At the PET-OMAD-S (machine-learned potential) level, orthorhombic Ti₂HfCN₂ in Imm2, No. 44 (remark: without LO-TO splitting) shows an ω_max(Γ) of 684 cm-1.
According to r²SCAN, tetragonal NbAg₂Cu in P4/mmm, No. 123 has a density of states N(E) averaged over approximately EF ± 0.2 eV of 0.559 states/eV per atom, a ⟨vF⟩ of 4.365 10⁵ m/s, a degree of spin polarisation around EF of -9.72 %, a maximum local spin moment of 1.753 μ_B, a direction-averaged Drude plasma frequency of 4.707 eV and an ab-plane unscreened plasma frequency of 4.444 eV.
At the r²SCAN level, monoclinic Rb₂YScS₄ in P2/m, No. 10 (remark: doubtful) shows a CBM effective mass of 0.68 mₑ.
According to r²SCAN, zinc-blende GaAs (remark: doubtful: the result may have an error that comes from the set-up or the analysis; without LO-TO splitting) has an ω_max(Γ) of 265 cm-1. In experiments on it, the highest zone-centre phonon is 268.2 cm⁻¹ (far-infrared ellipsometry).
At the mTASK level, monoclinic Na₂AcScSe₄ in P2/m, No. 10 shows a theoretical bandgap energy of 2.98 eV.
At the SCAN+rVV10 level, tetragonal NbRh₂Zn in I4/mmm, No. 139 shows an E_f of -0.62 eV atom⁻¹.
At the OFR2 level, trigonal CuIn₂SnBi in P3m1, No. 156 shows a volume per atom of 25.0 Å^3/atom.
At the r²SCAN level, hexagonal ScTi₇ in P6̄m2, No. 187 shows an E_f of 0.03 eV atom⁻¹.
At the GGA-PBEsol level, monoclinic Sc₅YN₆ in P2/m, No. 10 shows a B0 of 203 GPa.
At the HSE level, tetragonal YCo₂P₂ in I4/mmm, No. 139 ((100) biaxial strain, ε = -1.6%) shows a density of states N(E) averaged over approximately EF ± 0.2 eV of 0.206 states/eV per atom, a degree of spin polarisation around EF of 12.33 %, a maximum local spin moment of 1.025 μ_B, an E(ε) − E(0) of 8.477 meV atom⁻¹ and a half-trace of the in-plane stress tensor (compression negative) of -6.406 GPa.
According to PET-MAD-S 1.6 (machine-learned potential), CdMg4S4Se in R3m has a modulus of rigidity (Hill average) of 18.30 GPa, a Young's modulus E in the Hill approximation of 49.49 GPa, a c11 of 81.49 GPa, a c12 of 46.15 GPa, a c13 of 39.16 GPa and a c33 of 91.08 GPa.
At the GLLB-SC level, orthorhombic ScGaAl₂N₄ in Cmmm, No. 65 (under uniaxial strain of -0.75% in the [100] direction) shows a theoretical bandgap energy of 4.14 eV.
According to r²SCAN, tetragonal Cu₂La₂Sb₂N in I4/mmm, No. 139 has a density of states N(E) averaged over approximately EF ± 0.2 eV of 0.656 states/eV per atom.
According to mBJ, rhombohedral ZnCrF₆ in R3̄, No. 148 (under uniaxial strain of -2.4% in the [0001] direction) has a maximum local spin moment of 1.600 μ_B.
At the r2SCAN+D3(BJ) level, monoclinic ordered Hf₀.₇₅Ti₀.₂₅O₂ in C2/m, No. 12 ((001) biaxial strain, ε = -2.4%) shows a theoretical lowest direct bandgap of 3.172 eV.
At the r²SCAN level, PbSb2O6-type SrSb2O6 in P-31m shows a lattice parameter a of 5.292 Å, a c lattice constant of 5.401 Å, a density of 5.415 g/cm3, an avg. NN distance rNN of 2.058 Å and an average nearest-neighbor distance around Sb (CN = 6) of 1.996 Å. Experiment gives it a = 5.272, c = 5.366 Å (294 K, diffraction).
According to vdW-DF2, CaCu2Zn2 in I4/mmm has a volume per atom of 19.6 Å^3/atom.
At the r2SCAN+D3(BJ) level, monoclinic ZrSnSe₂Te₂ in Pm, No. 6 shows a volume per atom of 29.6 Å^3/atom.
According to MACE-MPA-0+D3(BJ) (machine-learned potential), KMg4Sb3 in R-3m (+2% biaxial strain in the (0001) plane) has a volume per atom of 29.5 Å^3/atom.
According to PBEsol+D3(BJ), In2Ga2S5Se in C2 (-3% uniaxial strain along [100]) (remark: doubtful: the gap is so narrow that the bands may be crossed or inverted) has a theoretical bandgap energy of 0.05 eV.
At the GGA-PBEsol level, monoclinic SrGeAs₂O₈ in C2/m, No. 12 shows a modulus of rigidity (Hill average) of 46.38 GPa, a Young's modulus E in the Hill approximation of 113.5 GPa, a Poisson's ratio (Hill) of 0.223, an isotropic aggregate VP of 5.310 km/s and a polycrystalline shear wave velocity of 3.170 km/s.
At the HSE level, monoclinic Na₃ZnF₆ in C2/m, No. 12 (remark: doubtful: this method may have relaxed the cell to another structure than the given one) shows a softest optical mode frequency at q = 0 (negative if unstable) of 51.38 cm-1.
At the GGA-PBEsol level, trigonal Rb₃HCl₂ in P3̄m1, No. 164 shows an E_f of -1.38 eV atom⁻¹.
At the BLYP level, Ca2Rh2Zn in Immm shows a density of states N(E) averaged over approximately EF ± 0.2 eV of 0.548 states/eV per atom.
At the HSE12s level, orthorhombic ScPdAg in Cmcm, No. 63 (+3% shear, axes [010] and [100]) shows a density of states N(E) averaged over approximately EF ± 0.2 eV of 0.358 states/eV per atom, an E(ε) − E(0) of 2.592 meV atom⁻¹ and a shear stress component of 1.607 GPa.
According to r²SCAN, rhombohedral HgIn₄As₄Se in R3m, No. 160 has an E_f of -0.37 eV atom⁻¹.
According to r²SCAN, tetragonal IrPtSn₄ in P4/mmm, No. 123 (+1.6% biaxial (001) strain at constant perpendicular cell length) (remark: without LO-TO splitting) has an ω_max(Γ) of 183 cm-1.
At the PBEsol+DMFT level, NaRhS2 in P-3m1 shows a long-time d-shell moment in the paramagnet (maximum over sites) of 0.044 μ_B and a maximum instantaneous local moment of a d shell of 1.159 μ_B.
According to r²SCAN, trigonal LiFeO₆Cl in P312, No. 149 has a theoretical bandgap energy of 0.48 eV.
At the r2SCAN+rVV10 level, rhombohedral K₂PbGeBr₆ in R3, No. 146 shows a CBM effective mass of 0.43 mₑ.
According to r2SCAN+SOC, tetragonal AlNi₂ in I4/mmm, No. 139 has a density of states N(E) averaged over approximately EF ± 0.2 eV of 0.622 states/eV per atom and a ⟨vF⟩ of 3.810 10⁵ m/s.
At the HSE level, CdCN2 in R-3m shows a theoretical bandgap energy of 3.63 eV.